{"compound": "Sc₃MnGe₃", "space_group": "Pnma", "method": "DFT-PBE", "lattice constant a [Å]": 12.03, "lattice parameter b [Å]": 4.005, "c lattice constant [Å]": 10.61}
{"compound": "MgSiSb₂", "space_group": "P3m1", "method": "DFT (LDA)", "N(E) within ~0.2 eV of EF [states/eV per atom]": 0.415, "average vF [10⁵ m/s]": 3.317}
{"compound": "CrGa4", "space_group": "Im-3m", "method": "DFT-PBE", "cell volume per atom [Å^3/atom]": 18.2}
{"compound": "InGa₂Al₃N₆", "space_group": "P3m1", "method": "PBE+D4", "calculated smallest direct gap [eV]": 1.312}
{"compound": "bcc antimony", "method": "DFT-PBE", "N(E) within ~0.2 eV of EF [states/eV per atom]": 0.635, "average vF [10⁵ m/s]": 13.98}
{"compound": "ordered Ga₀.₅In₀.₅Sb", "space_group": "P3m1", "method": "DFT-PBEsol", "isotropic shear modulus μ (Hill approximation) [GPa]": 23.90, "polycrystalline Young's modulus (Hill) [GPa]": 61.09, "second-order elastic constant C11 [GPa]": 79.34, "second-order elastic constant C12 [GPa]": 31.44, "second-order elastic constant C13 [GPa]": 23.53, "second-order elastic constant C33 [GPa]": 97.28}
{"compound": "MnFeB₂O₆", "space_group": "P1̄", "method": "DFT (r2SCAN)", "magnetic moment per atom [μB/atom]": 0.00}
{"compound": "indium(III) telluride (In₂Te₃)", "space_group": "P3m1", "method": "LDA (VWN)", "remark": "doubtful: it includes the strain energy of another functional's geometry", "E − E(Imm2) [meV per atom]": 206.1}
{"compound": "YBCO (YBa2Cu3O7)", "system": "+1% uniaxial strain along [100]", "method": "DFT (r2SCAN)", "cell volume per atom [Å^3/atom]": 13.3, "experiment": "unstrained YBa2Cu3O7 (Pmmm): volume 13.28 Å³/atom (diffraction)"}
{"compound": "alpha-TeVO₄", "system": "+3% uniaxial strain along [100]", "method": "PET-OMat-S (machine-learned potential)", "E_strained − E_unstrained [meV per atom]": 2.953, "tension-positive uniaxial stress [GPa]": 2.368}
{"compound": "InGaAlP₃", "space_group": "P3m1", "system": "+2.25% biaxial strain in the (11-20) plane", "method": "DFT-PBEsol", "lattice strain Δd/d0 of the (112̄0) planes [%]": -1.315}
{"compound": "NaCuS", "space_group": "P4/nmm", "system": "+2% biaxial strain in the (001) plane", "method": "DFT-PBEsol", "cell volume per atom [Å^3/atom]": 16.8}
{"compound": "Hf3TiO8", "space_group": "I-42m", "system": "on the lattice of Hf3ZrO8", "method": "DFT-PBE", "lowest zone-center optical phonon frequency (negative if imaginary) [cm⁻¹]": 41.48}
{"compound": "Ti₂CdPb", "space_group": "Pmmm", "system": "+1.5% biaxial strain in the (001) plane", "method": "r²SCAN+rVV10", "N(E) within ~0.2 eV of EF [states/eV per atom]": 0.717, "average vF [10⁵ m/s]": 3.520, "E_strained − E_unstrained [meV per atom]": 4.925, "mean in-plane stress (negative in compression) [GPa]": 2.832}
{"compound": "Cu₄BiAs₃S₄", "space_group": "Pm", "system": "+0.8% biaxial strain in the (001) plane", "method": "DFT-PBEsol", "lattice constant a [Å]": 5.456, "lattice parameter b [Å]": 3.891, "c lattice constant [Å]": 11.40, "volumetric mass density [g/cm³]": 5.598, "average nearest-neighbor distance [Å]": 2.296, "minimum first-shell coordination distance d_min of As [Å]": 2.285}
{"compound": "CsHg₄As₃", "space_group": "P4/mmm", "method": "DFT (r2SCAN)", "N(E) within ~0.2 eV of EF [states/eV per atom]": 0.268}
{"compound": "ZrSnS2Se2", "space_group": "P3m1", "system": "-1% uniaxial strain along [1-100]", "method": "PBE+D3(BJ)", "lattice constant a [Å]": 3.693, "c lattice constant [Å]": 11.83, "volumetric mass density [g/cm³]": 5.103, "average nearest-neighbor distance [Å]": 2.609, "minimum first-shell coordination distance d_min of Sn [Å]": 2.589, "longest Sn–X distance (X = first-shell neighbor) [Å]": 2.692}
{"compound": "HfMoTe₄", "space_group": "P6̄m2", "system": "on the lattice of TiMoTe4", "method": "rev-vdW-DF2", "average nearest-neighbor distance [Å]": 2.797, "Hf-site bond length averaged over the 6 nearest neighbours [Å]": 2.850}
{"compound": "HfZrTiSiO8", "space_group": "P2", "system": "-1% biaxial strain in the (100) plane", "method": "DFT (LDA)", "cell volume per atom [Å^3/atom]": 11.5}
{"compound": "AuLi₇O₄", "space_group": "R3̄m", "system": "at 8 GPa", "method": "PBE0@PBE", "calculated band gap [eV]": 4.92}
{"compound": "barium oxide (BaO)", "space_group": "P4/nmm", "method": "r²SCAN+D3(BJ)", "CBM effective mass [m₀]": 0.75, "experiment": "BaO (phase not stated): electron mass 0.59 m_e (600 K, Hall mobility)"}
{"compound": "LiMg₁₄Sn", "space_group": "Amm2", "method": "revPBE", "remark": "doubtful: it includes the strain energy of another functional's geometry", "formation enthalpy [eV per atom]": -0.03}
{"compound": "Ru₃O₄", "space_group": "Fd3̄m", "method": "CHGNet 0.3.0 (machine-learned potential)", "cell volume per atom [Å^3/atom]": 11.3}
{"compound": "CdZnSiO4", "space_group": "Pmma", "method": "HSEsol", "calculated smallest direct gap [eV]": 2.587}
{"compound": "lead(II) oxide (PbO)", "system": "two-dimensional structure, +1.5% uniaxial strain in its plane, at right angles to a shortest lattice vector", "method": "hybrid DFT (HSE06)", "EA [eV]": 1.79}
{"compound": "Zr₂CN", "space_group": "P4/mmm", "method": "DFT-PBEsol", "Debye temperature (elastic) [K]": 729.5}
{"compound": "ordered Ga₀.₅Al₁.₅O₃", "space_group": "R3", "system": "+1% uniaxial strain along [11-20]", "method": "HSE06@PBE", "calculated smallest direct gap [eV]": 6.609, "experiment": "Ga0.5Al1.5O3 (alloy, R-3c): band gap 7.88 eV (film, XPS energy-loss onset)"}
{"compound": "SnCuPF", "space_group": "P4/mmm", "method": "PET-MAD-S 1.6 (machine-learned potential)", "second-order elastic constant C44 [GPa]": 18.78, "νH": 0.291, "longitudinal sound speed in the polycrystalline material [km s⁻¹]": 4.643, "transverse acoustic velocity vT in polycrystalline form [km s⁻¹]": 2.518, "Debye temperature (elastic) [K]": 322.9}
{"compound": "GaIn₂As₃", "space_group": "P3m1", "method": "DFT (r2SCAN)", "remark": "doubtful: the gap is so narrow that the bands may be crossed or inverted", "calculated band gap [eV]": 0.04}
{"compound": "Al₅InN₆", "space_group": "P2/m", "method": "DFT-PBE", "calculated band gap [eV]": 3.46}
{"compound": "B-niobium pentoxide", "space_group": "C2/c", "system": "-1% uniaxial strain along [100]", "method": "DFT-PBE", "hole effective mass (harmonic mean over directions) [m₀]": 3.759}
{"compound": "ordered HgS₀.₅Se₀.₅", "space_group": "P3m1", "system": "+0.5% uniaxial strain along [0001]", "method": "WC", "calculated band gap [eV]": 0.00}